First-principles data

* antiperovskite AlTi3N: PET-OMat-S (machine-learned potential) energy of formation -0.98 eV per atom
* SnTiBa2O6 (P4/mmm, #123), (001) in-plane biaxial strain of -1%: PET-OMat-S (machine-learned potential) volume 13.7 Å³ per atom
* Pb2BiVO6 (Amm2): SevenNet-0 (machine-learned potential) shear modulus (Hill average) 9.17 GPa, Young's modulus (Hill average) 24.96 GPa, Poisson's ratio (Hill average) 0.361, longitudinal speed of sound in a polycrystal 2.435 km/s, transverse speed of sound in a polycrystal 1.137 km/s, elastic Debye temperature 145.3 K
* NbTiBa2Te6 (P-3m1, #164): GGA-PBEsol energy of formation -0.97 eV per atom
* CdZnTe2 (Cm), -3% biaxial strain in the (001) plane: GLLB-SC mean electron mass 0.10 electron masses
* AlGaAsSb (R3m, #160): r²SCAN hole mass (harmonic mean over directions) 0.135 m_e
* Ru4YLaSb4 (C2/m, #12): RPBE density of states within about 0.2 eV of the Fermi level 0.470 states/eV per atom
* Pb2Mg2SSeTe2 (P4mm, #99): r2SCAN+rVV10 calculated band gap 0.00 eV
* PdFe (R-3m, #166): SevenNet-0 (machine-learned potential) bulk modulus 109 GPa
* BiLi3Te3 (R3c, #161): PET-MAD-S 1.6+D3(BJ) (machine-learned potential) (remark: without LO-TO splitting) top optical phonon 361 cm⁻¹
* Hf8C3N3 (C2/m, #12), 33% unlike-species pairs, C2/m ordering: r²SCAN lattice constant a 10.26 Å, lattice constant b 4.559 Å, lattice constant c 9.103 Å, density 13.10 g/cm³, mean distance to the nearest neighbour 2.234 Å, β of the conventional cell 116.3 °
* MgZnO2 (P3m1): GGA-PBEsol energy relative to the Amm2 structure 3.41 meV/atom
* InAg2 (Cm, #8), (001) in-plane biaxial strain of -1.2%: r²SCAN longest distance from In to its first shell of neighbours 3.114 Å, strain normal to the (001) plane 1.468 %
* MgCu2-type Fe2Y: GGA-PBE volume 16.0 Å³ per atom
* TiSrO3 (Pm-3m, #221), at p = 20 GPa: MACE-MPA-0 (machine-learned potential) (remark: without LO-TO splitting) top optical phonon 616 cm⁻¹ [experimental value: TiSrO3 (cubic perovskite, Pm-3m) at ambient pressure: highest zone-centre phonon 546.1 cm⁻¹ (single crystal, 300 K, FTIR reflectivity)]
* SrPbO3 (P3m1): SCAN calculated band gap 0.00 eV [experimental value: SrPbO3 (Pnma): band gap 1.76 eV (optical)]
* ordered Ga0.5Al0.5N (P3m1, #156), (0001) in-plane biaxial strain of +1%: GW (G0W0 from PBEsol) (remark: doubtful: the step to a band edge, which was taken from another method's bands, may not hold here) calculated band gap 4.21 eV
* Cr3Si (Pm-3n): GGA-PBEsol energy of formation -0.40 eV per atom [experimental value: formation enthalpy -30 kcal/mol (298 K)]
* Ba2HfRuO6 (P4/mmm), +1.6% biaxial strain in the (001) plane: r²SCAN (remark: not the ground state) density of states within about 0.2 eV of the Fermi level 0.239 states/eV per atom, spin polarisation near the Fermi level -75.45 %, largest spin moment on one atom 1.595 μB, mean in-plane stress, positive in tension 4.767 GPa
* tetragonal Ruddlesden-Popper Hf2Sr3O7 (I4/mmm, #139): GGA-PBE lattice constant a 4.130 Å, lattice constant c 21.03 Å, density 6.775 g/cm³, mean distance to the nearest neighbour 2.200 Å, shortest distance from Hf to its first shell of neighbours 2.065 Å, longest distance from Hf to its first shell of neighbours 2.093 Å
* CaF2 (Fm-3m, #225), (001) in-plane biaxial strain of +2%: SevenNet-0+D3(BJ) (machine-learned potential) lowest optical phonon at the zone centre (negative if imaginary) 196.3 cm⁻¹
* PrN (Fm-3m), +1% biaxial strain in the (001) plane: SevenNet-0 (machine-learned potential) lowest optical phonon at the zone centre (negative if imaginary) 148.9 cm⁻¹
* InCuO2 (P4mm, #99), at p = 3 GPa: GGA-PBE volume 12.3 Å³ per atom [experimental value: InCuO2 (R-3m) at ambient pressure: volume 13.60 Å³/atom (diffraction)]
* SnSSe (P-3m1, #164), (0001) in-plane biaxial strain of -2.4%: r2SCAN+D3(BJ) volume 23.9 Å³ per atom